Computed values

PBE gives GeZn₂PSb (P4mm) (at 1.5 GPa) a mean atomic volume of 22 Å³/atom. PET-OMAD-S (machine-learned potential) predicts that K₂RbBiCl₆ (Fm3̄m) (at 1.5 GPa) has a mean atomic volume of 35 Å³/atom. PET-MAD-S 1.6 (machine-learned potential) predicts that ordered Ge₀.₂Si₀.₈C (I4̄m2) has a mean atomic volume of 11 Å³/atom. LDA+U predicts that H₄CaMgO₄ (C2/m) has a mean atomic volume of 9 Å³/atom. PET-OMat-S (machine-learned potential) gives Pb₃Ti₂SiO₉ (P4/mmm) (at 10 GPa) a mean atomic volume of 11 Å³/atom. PBE+D3(BJ) predicts that PtTe (R3̄m) (+2% biaxial strain in the (0001) plane) has a mean atomic volume of 23 Å³/atom. Experiment gives unstrained PtTe (R-3m) a volume of 22.65 Å³/atom (diffraction). PBEsol gives SnC3 (P-4m2) a mean atomic volume of 10 Å³/atom. PBEsol predicts that Pb4TeSe3 (Pm-3m) has a mean atomic volume of 30 Å³/atom. PW91 predicts that TiRh (P4/mmm) (+3.6% biaxial strain in the (001) plane) has a mean atomic volume of 15 Å³/atom. As measured, unstrained TiRh (P4/mmm) has a volume of 14.60 Å³/atom (diffraction). PBE predicts that ordered ScGa₀.₅Al₀.₅ (Cmmm) has a mean atomic volume of 19 Å³/atom. PET-OMat-S (machine-learned potential) predicts that Si₆CSn₅ (Cm) has a mean atomic volume of 22 Å³/atom. SevenNet-0 (machine-learned potential) predicts that Li2NbOsSe6 (R3) has a mean atomic volume of 21 Å³/atom. PBEsol predicts that Sr₂SnPbO₆ (I4/m) has a mean atomic volume of 14 Å³/atom. MACE-MPA-0 (machine-learned potential) predicts that BaCuTiO₄ (I4mm) (at 4 GPa) has a mean atomic volume of 13 Å³/atom. r2SCAN gives CoPt₂RuSi₄ (Pm) a mean atomic volume of 14 Å³/atom. PET-OMat-S (machine-learned potential) gives Ta₃W₄Ag (Pm) (at 5 GPa) a mean atomic volume of 17 Å³/atom. PBE predicts that PtNiGeSi (P4mm) has a mean atomic volume of 14 Å³/atom. revPBE predicts that rocksalt lead monotelluride has a mean atomic volume of 36 Å³/atom. Experiment gives it a volume of 33.73 Å³/atom (diffraction). r2SCAN gives indium(II) telluride (InTe) (Fm3̄m) (at 4 GPa) a mean atomic volume of 28 Å³/atom. As measured, InTe (Fm-3m) at ambient pressure has a volume of 29.22 Å³/atom (diffraction). PET-OMat-S+D3(BJ) (machine-learned potential) predicts that SiSe2 (P3121) (-0.5% biaxial strain in the (0001) plane) has a mean atomic volume of 24 Å³/atom. When unstrained SiSe2 (Ibam) is measured, the volume is 28.25 Å³/atom (diffraction). PET-OMat-S+D3(BJ) (machine-learned potential) predicts that oxovanadium(V) phosphate (VPO₅) (C2/m) has a mean atomic volume of 12 Å³/atom. Experimentally, VPO5 (Pnma) has a volume of 11.87 Å³/atom (diffraction). LDA predicts that ZrMoTe₄ (P6̄m2) has a mean atomic volume of 27 Å³/atom. PBE gives CaMg₂Sb₂ (P3̄m1) a mean atomic volume of 29 Å³/atom. In experiments on CaMg2Sb2 (P-3m1), the volume is 28.51 Å³/atom (diffraction). PET-OMat-S (machine-learned potential) gives Nb2W2CN (P4mm) a mean atomic volume of 13 Å³/atom.